Calculated properties

## AgZn2Lu3Li3 [P-62m, No. 189]
r2SCAN meta-GGA results
DOS within ~0.4 eV of EF: 0.743 states/eV per atom
maximum zone-centre vibrational frequency of the computational cell: 409.7 1/cm
ΔH_mix relative to LiLuZn (P-62m) and LiLuAg (P-62m): -2.106 meV/atom

## 4H-ZnS, ε_[11-20] = -2%, uniaxial
DFT-LDA results
V/N: 18.6 Å³/atom
lab value: unstrained ZnS (4-layer polytype, P63mc): volume = 19.81 Å³/atom (diffraction)

## Sn3Zr2S10 [P-3m1, No. 164]
HSE06+D3(BJ) results
lowest zone-centre optic mode frequency (negative when imaginary): 19.55 1/cm

## AlZn2AuY4 [R-3m, No. 166]
HSE06 hybrid DFT results
remark: doubtful: it includes the strain energy of another functional's geometry
formation energy: -0.56 eV per atom

## MoCo [Pm-3m, No. 221]
r2SCAN meta-GGA results
remark: not the ground state
net spin moment: 1.24 μ_B/atom

## CaMn2As2 [P-3m1], +1% biaxial strain in the (0001) plane
PBEsol+DMFT results
remark: not the ground state
largest long-lived d-shell local moment in the paramagnetic state: 4.080 Bohr magnetons
largest instantaneous d-electron local moment: 4.157 Bohr magnetons

## hcp Cu [P63/mmc]
DFT (PBEsol) results
DOS within ~0.2 eV of EF: 0.321 states/eV per atom
mean Fermi speed: 10.00 10⁵ m/s
VRH shear modulus G: 57.60 GPa
polycrystalline Young's modulus (Hill): 154.7 GPa
elastic constant C12: 141.8 GPa
elastic constant C13: 101.8 GPa
lab value: Cu (Fm-3m): shear modulus = 46 GPa (298 K, annealed); Cu (fcc, Fm-3m): Young's modulus = 124 GPa

## La2RhPd [P4/mmm]
r2SCAN meta-GGA results
formation energy: -0.75 eV per atom

## Nb3C2 [R3m, No. 160], constrained to the Zr3C2 lattice
HSE06 hybrid DFT results
DOS within ~0.2 eV of EF: 0.454 states/eV per atom

## SrMg2P2O8 [R-3]
r2SCAN meta-GGA results
remark: without LO-TO splitting
ω_max(Γ): 1189 1/cm

## SnHgCu2Se2Te2 [C2, No. 5]
HSE06 hybrid DFT results
V/N: 27.6 Å³/atom

## NiAs-type CuSn [P63/mmc, No. 194], +2% (0001) biaxial strain
MS-B86bl results
remark: doubtful
ΔE vs. the undeformed cell: 6.234 meV/atom